Calculated properties

crystal, space group, system, method, result, measured
AlOI, Pca21, -, r²SCAN+rVV10, volume per atom 23 Å3/atom, -
Fe5GeTe2, I4/mmm, -, r²SCAN+rVV10, net magnetization 1.6 μB per atom, -
Cu2MgO4, R-3m, -, r²SCAN+rVV10, E_form -1.2 eV atom⁻¹, -
CsAcHgTe3, Cmcm, -, hybrid DFT (HSE06), theoretical min. direct gap 1.83 eV, -
Co3Ni3Pt2, R-3m, -, DFT (r2SCAN), largest site-resolved magnetic moment 2.08 μ_B; spontaneous magnetization 1.10 T; magnitude of the spin polarization at the Fermi level 64 %; energy gain of the FM state over the most stable alternative spin configuration 105.5 meV per magnetic atom, -
Pb2O3, P21/c, -, r²SCAN+rVV10, elastic shear modulus 39 GPa; Young's modulus (Y) 101 GPa, -
KTl2ScF6, I4/m, -, hybrid DFT (HSE06), theoretical Eg 5.5 eV, -
Tm2Zr2O5Te2, I4/mmm, -, r²SCAN+rVV10, E_form -3.1 eV atom⁻¹, -
tetragonal LaVO4, -, -, r²SCAN+U, theoretical Eg 3.5 eV, "LaVO4 (monoclinic monazite, P21/c): band gap = 3.4 eV (powder, 300 K, diffuse reflectance)"
RbRaBr3, Pnma, -, DFT (r2SCAN), crystal density 4.56 g/cc; energy relative to competing phases 26 meV per atom; atomisation energy per atom 3.51 eV atom⁻¹, -
Cs2LuAlO4, P21, -, hybrid DFT (HSE06), theoretical Eg 5.1 eV, -
MoO3, P-1, -, DFT (r2SCAN), volume per atom 14 Å3/atom, MoO3 (Pnma): volume = 12.69 Å³/atom (diffraction)
NaInTe2, I4/mcm, -, HSEsol, E_form -0.7 eV atom⁻¹, -
Na3MgNbO5, P-1, -, DFT (r2SCAN), crystal density 3.91 g/cc, -
TaMnSi, P-62m, "double counting: fixed, kelvin: 600", "PBEsol+DMFT at 600 K with a fixed double counting, paramagnetic", DMFT bandgap Eg in the PM phase 0.0 eV; mass enhancement m*/m from DFT+DMFT 2.4; Sommerfeld constant per formula unit calculated within DMFT 19.1 mJ/(mol K²); maximum persistent local magnetic moment along one axis in the paramagnetic state (DMFT) 1.2 μ_B; largest equal-time local moment along one axis in DMFT 2.25 μ_B, -
ZnFe3O2(PO4)2, P21/c, -, r²SCAN+U, volume per atom 11 Å3/atom, -
La3ScO6, R3, -, hybrid DFT (HSE06), theoretical min. direct gap 5.78 eV, -
ScIr3Si2, Imma, spin-paired calculation, DFT (r2SCAN), crystal density 12.08 g/cc; atomisation energy per atom 6.71 eV atom⁻¹; density of states at the Fermi energy 0.25 per eV per atom, -
KPb2F5, I4/mcm, -, DFT (PBE), E_form -2.4 eV atom⁻¹, -
EuNiSn2, Cmcm, -, DFT (r2SCAN), crystal density 8.20 g/cc; energy relative to competing phases 38 meV per atom; atomisation energy per atom 3.86 eV atom⁻¹; density of states at the Fermi energy 0.48 per eV per atom, -
NiRhZnAl, F-43m, -, DFT (r2SCAN), E_form -0.6 eV atom⁻¹, -
EuBi2O4Cl, P4/mmm, -, r²SCAN+rVV10, crystal density 8.29 g/cc; energy relative to competing phases -90 meV per atom; atomisation energy per atom 4.62 eV atom⁻¹, -
TlMnO3, C2/m, -, r²SCAN+U, E_form -1.4 eV atom⁻¹, -
Mn4CuAu, P4/mmm, -, DFT (r2SCAN), crystal density 9.16 g/cc; atomisation energy per atom 3.59 eV atom⁻¹; density of states at the Fermi energy 0.25 per eV per atom, -
BaPtSn3, I4mm, -, DFT (PBE), crystal density 8.23 g/cc; energy relative to competing phases -94 meV per atom; atomisation energy per atom 4.07 eV atom⁻¹; density of states at the Fermi energy 0.36 per eV per atom, -
Al(OH)3, P1, -, r²SCAN+D4, volume per atom 7 Å3/atom, Al(OH)3 (P21/c): volume = 7.39 Å³/atom (diffraction)
CrSbO4, P21/c, -, r²SCAN+U, net magnetization 0.0 μB per atom, -
RbCdGeAs2, P-1, -, r²SCAN+rVV10, volume per atom 27 Å3/atom, "volume = 27.30 Å³/atom (173 K, diffraction)"
LiTlBeF4, P63, -, hybrid DFT (HSE06), E_form -2.9 eV atom⁻¹, -
cubic perovskite EuTiO3, -, -, DFT (PBE), net magnetization 0.0 μB per atom, "EuTiO3 (perovskite, slightly tetragonal at low temperature, I4/mcm): saturation moment per atom = 1.346 μB (powder, SQUID magnetometry)"
Zn3MnS4, P3m1, -, DFT (r2SCAN), crystal density 3.93 g/cc; energy relative to competing phases 11 meV per atom; atomisation energy per atom 3.44 eV atom⁻¹, -
LiCrVO3, C2, -, PBE+U, volume per atom 10 Å3/atom, -